DFT results

Formula  Symmetry  System  Functional  Remark  Result  measured
alpha-Mg3Sb2  -  keeping the Mg3Bi2 lattice  DFT (PBEsol)  -  compression modulus 33 GPa  unstrained Mg3Sb2 (P-3m1): bulk modulus = 36.4 GPa (resonant ultrasound spectroscopy)
Ta5AlSiC3  R3m  -  SevenNet-l3i5 (machine-learned potential)  without LO-TO splitting  maximum zone-center phonon frequency (no LO-TO splitting) 588 cm^-1  -